DFT results

CsPbI3 (cesium lead iodide) in No. 221, at 2 GPa by DFT (PBE) → mean atomic volume 46.9 Å3/atom [experiment: CsPbI3 (Pnma) at ambient pressure: volume = 44.51 Å³/atom (295 K, diffraction)]
RuFe2Pd in No. 123 by DFT (PBEsol) (remark: doubtful) → mean atomic volume 12.9 Å3/atom
ZnBi2Te4 in No. 166 by rev-vdW-DF2 → mean atomic volume 31.5 Å3/atom
MgCdGe2P4 in I-4, -2.4% biaxial strain in the (001) plane by DFT (PBEsol) → mean atomic volume 21.6 Å3/atom
Sr2ZrMnO6 in No. 123 by DFT (PBE) (remark: not the ground state) → mean atomic volume 13.1 Å3/atom
Ge6SSe2Te3 in No. 5, -1% biaxial strain in the (001) plane by DFT (PBE) → mean atomic volume 25.1 Å3/atom
Cd3SeTe2 in No. 44, at 4 GPa by DFT (PBEsol) → mean atomic volume 29.5 Å3/atom
MoSiC2 in No. 156, +1% biaxial strain in the (10-10) plane by PET-MAD-S 1.6 (machine-learned potential) → mean atomic volume 11.7 Å3/atom
rocksalt strontium oxide in No. 225 by LAK → mean atomic volume 17.6 Å3/atom [experiment: volume = 17.19 Å³/atom (298 K, diffraction)]
WO3 (tungsten trioxide) in No. 1 by MACE-MPA-0 (machine-learned potential) (remark: doubtful) → mean atomic volume 16.6 Å3/atom [experiment: WO3 (P21/c): volume = 13.22 Å³/atom (diffraction)]
PbSbS2Br in C2/m, +1% uniaxial strain along [100] by SevenNet-l3i5 (machine-learned potential) → mean atomic volume 29.7 Å3/atom
ZrMo3Fe3Ge6 in No. 35 by DFT (PBE) (remark: not the ground state) → mean atomic volume 15.5 Å3/atom
Pd3AlPb2Br2 in No. 44, at 4.5 GPa by DFT (LDA) → mean atomic volume 20.5 Å3/atom
Li4CuAsF3 in No. 191 by DFT (PBEsol) → mean atomic volume 12.6 Å3/atom
ZrGeCSi in No. 156 by DFT (PBEsol) → mean atomic volume 18.1 Å3/atom
TiVO4 in No. 119 by CHGNet 0.3.0 (machine-learned potential) → mean atomic volume 11.6 Å3/atom
Hf3S4Se2 in No. 156 by PET-MAD-S 1.6+D3(BJ) (machine-learned potential) → mean atomic volume 23.2 Å3/atom
trigonal yttrium oxyfluoride, started as C2/m by DFT (r2SCAN) → mean atomic volume 13.1 Å3/atom [experiment: volume = 13.10 Å³/atom (diffraction)]
MoPt5 in No. 8, +2% biaxial strain in the (001) plane by MEAM (force field) → mean atomic volume 15.2 Å3/atom
Sn5Ge3 in P-43m by DFT (PBEsol) → mean atomic volume 30.2 Å3/atom
ε-Fe2N-type ditungsten carbide, -1.5% biaxial strain in the (0001) plane by DFT (PBE) → mean atomic volume 12.4 Å3/atom
ZrSnS4 in No. 156 by PET-OMat-S+D3(BJ) (machine-learned potential) → mean atomic volume 22.4 Å3/atom
GeS2 (germanium disulfide) in No. 205 by PBE+D3(BJ) → mean atomic volume 17.7 Å3/atom [experiment: GeS2 (I-42d): volume = 22.88 Å³/atom (diffraction)]
Ga2Se3 in R-3c, at 1 GPa by DFT (PBEsol) → mean atomic volume 21.0 Å3/atom [experiment: Ga2Se3 (Cc) at ambient pressure: volume = 24.56 Å³/atom (diffraction)]